DFT results

We ran DFT-PBEsol on Ba<sub>2</sub>PdS (R-3m, no. 166) and found that its volume is 33 Å³/atom.
We ran DFT-PBEsol on Sc<sub>4</sub>BiSe<sub>3</sub> (I4/mmm, no. 139) and found that its bulk modulus is 81 GPa.
We ran DFT (r2SCAN) on AgCuAu<sub>3</sub>Sn<sub>3</sub> (P3m1, no. 156) and found that its volume is 21 Å³/atom.
When BaPbTi<sub>2</sub>O<sub>6</sub> (Pmm2, no. 25) is calculated with SevenNet-l3i5 (machine-learned potential) (remark: doubtful: it relaxed to a cell whose proportions differ from the given one's by over 8%), the volume is 14 Å³/atom.
When Y<sub>5</sub>AgIn<sub>4</sub> (P4/mmm, no. 123) is calculated with DFT (LDA), the density of states within about 0.2 eV of the Fermi level is 0.754 states/eV per atom.
We ran v2-sregTM on ordered RhAl<sub>1.5</sub>In<sub>1.5</sub> (Pmc2<sub>1</sub>, no. 26) and found that its density of states within about 0.4 eV of the Fermi level is 0.360 states/eV per atom.
As measured, AlNbO4 (C2/m) has a = 12.156, b = 3.735, c = 6.489 Å (X-ray powder diffraction, on the paper's own axes). When monoclinic aluminum niobate is calculated with hybrid DFT (HSE06), the lattice constant a is 12.11 Å, the lattice constant b is 3.761 Å, the lattice constant c is 6.456 Å, the density is 4.361 g/cm³, the mean distance to the nearest neighbour is 1.854 Å and the β of the conventional cell is 107.7 °.
We ran SCAN on Y4LaIn3O12 (P-1) (remark: doubtful: it includes the strain energy of another functional's geometry) and found that its formation energy is -3.1 eV/atom.